Task: estimate the r2SCAN+rVV10 result for gamma-CuI (F-43m).
Answer: highest phonon at Γ with LO-TO splitting 151 cm⁻¹ and LO phonon at Γ 151 cm⁻¹
When CuI (F-43m) is measured, the zone-centre LO phonon is 151 cm⁻¹ (zincblende, 40 K).

Q: What does HSE06+D3 give for OS6Sn2Sr2Zn (P-421m)?
A: The theoretical band gap is 3.24 eV.
In experiments on it, the band gap is 3.52 eV.

Task: estimate the LAK result for GaNTi2 (P63/mmc).
Answer: elastic constant C33 302 GPa, elastic constant C44 132 GPa and elastic constant C66 126 GPa

Q: What does rev-vdW-DF2 give for Br6TeTl2 (P4/mnc)?
A: The volume is 32.9 Å³/atom.
In the lab, it shows a volume of 33.10 Å³/atom (diffraction).

Q: What does B3LYP give for PbCu2O2 (C2/c) (on the r2SCAN structure)?
A: The theoretical least direct gap is 2.25 eV.
In experiments on it, the band gap is 1.7 eV (powder, optical measurement).

Task: estimate the vdW-DF-cx result for Na2Mg(CO3)2 (R-3).
Answer: theoretical least direct gap 4.61 eV

Task: estimate the HSEsol result for alpha-iron orthosilicate.
Answer: theoretical band gap 2.88 eV

Q: What does PET-MAD (a learned potential that was trained on r2SCAN), at its own relaxed structure and not DFT's give for 3R-ZrCl2 (R3m)?
A: The volume is 22.5 Å³/atom.
As measured, it has a volume of 21.33 Å³/atom (diffraction).

Q: What does revPBE give for spinel LiO4Ti2?
A: The volume is 11.0 Å³/atom.
As measured, it has a volume of 10.55 Å³/atom (diffraction).

Task: estimate the vdW-DF2 result for zinc silicate (R-3).
Answer: lattice constant a 14.284 Å and lattice constant c 9.543 Å
In the lab, Zn2SiO4 (R-3) shows a = 13.94, c = 9.31 Å (willemite).

Q: What does vdW-DF-cx give for MnSiO3 (P21/c)?
A: The spin moment of Mn is 4.07 μB.

Q: What does r2SCANh give for cubic MnO4V2?
A: The magnetic moment is 0.43 μB/atom.
When MnO4V2 (Fd-3m) is measured, the saturation moment per atom is 0.293 μB (spinel).

Task: estimate the RPBE result for cubic Laves phase Co2Hf.
Answer: magnetic moment 0.50 μB/atom

Task: estimate the r2SCAN+rVV10 result for dicobalt silicide (Pnma).
Answer: volume 10.4 Å³/atom
As measured, it has a volume of 10.89 Å³/atom (diffraction).

Q: What does revTPSS give for MAX-phase CGeTi2?
A: The bulk modulus is 168 GPa.
When it is measured, the bulk modulus is 211 GPa (298 K, compression).

Q: What does r2SCAN+rVV10 with independent particles and HSE06's gap, where absorption reaches 1 per μm give for BiGeRbS4 (P21/c) (r2SCAN+rVV10 optimized structure) (remark: by direct transitions alone, 0.32 eV above the indirect gap)?
A: The theoretical optical gap is 2.90 eV.
When BiGeRbS4 (monoclinic) is measured, the band gap is 2.23 eV.

Task: estimate the rev-vdW-DF2 result for rocksalt yttrium antimonide (Fm-3m).
Answer: lattice constant a 6.155 Å
When it is measured, a = 6.165 Å (diffraction).

Task: estimate the GGA-PBE result for tetragonal AuCl3Cs perovskite.
Answer: lattice constant a 7.630 Å and lattice constant c 11.302 Å
Experimentally, it has a = 7.49, c = 10.87 Å (tetragonal perovskite superlattice).

Q: What does HSEsol give for rocksalt potassium chloride (Fm-3m)?
A: The volume is 30.4 Å³/atom.
Experimentally, it has a volume of 30.94 Å³/atom (diffraction).

Task: estimate the revPBE result for vulcanite copper monotelluride (remark: it relaxed far from the starting structure).
Answer: formation energy -0.09 eV/atom
In experiments on it, the formation enthalpy is -23.6 kJ/mol (powder, 298 K, emf).

Task: estimate the SCAN result for 1T-TiS2 (P-3m1).
Answer: formation energy -1.51 eV/atom
When it is measured, the formation enthalpy is -407 kJ/mol (powder, thermochemical tables of Kubaschewski et al.).

Task: estimate the HSE06 hybrid DFT result for tetragonal TlInTe2 (I4/mcm).
Answer: formation energy -0.47 eV/atom

Q: What does MS2 give for niobium iron antimonide (F-43m)?
A: The elastic constant C33 is 346 GPa, the elastic constant C44 is 73.6 GPa and the elastic constant C66 is 73.6 GPa.

Q: What does RPBE give for Cs2TlAgBr6 (Fm-3m)?
A: The volume is 39.3 Å³/atom.